HSE06 gives monoclinic wolframite NbScO₄(010) surface (t_film = 17.0 Å) a calculated direct band gap of 5.267 eV. Measurements on NbScO4 (P2/c) find an optical gap of 4.8 eV (from a fit with excitons, not a Tauc plot, at room temperature, by diffuse reflectance, on a powder).
HSE06 gives SnGe2Se2Te [Cmc21] a calculated direct band gap of 1.035 eV.
HSE12s predicts that Sc₂S₂Se(100) surface [Immm] (t_film = 11.1 Å) has a calculated direct band gap of 2.134 eV.
PBEsol+D3(BJ) gives a 2D slab of Sb₆S₃Se₂Te₄ [Cm] (number of layers: 2) a calculated direct band gap of 0.521 eV.
HSE06 predicts that the (100) surface of InGa4As4Sb [Imm2] (6.2 Å film) has a calculated direct band gap of 1.014 eV.
PBEsol gives the (010) surface of Hg2ZnS3 [Cmc21] (3.5 Å film) a calculated direct band gap of 1.389 eV.
r2SCAN+rVV10+SOC gives ordered ZnS₀.₂Se₀.₆Te₀.₂ [R3m] a calculated direct band gap of 0.501 eV.
HSE03 gives a 2D slab of N₂S₃Cl₂ [P2₁] (1 layer thick) a calculated direct band gap of 2.643 eV and a direction-averaged hole mass m_h (harmonic mean) of 1.508 mₑ.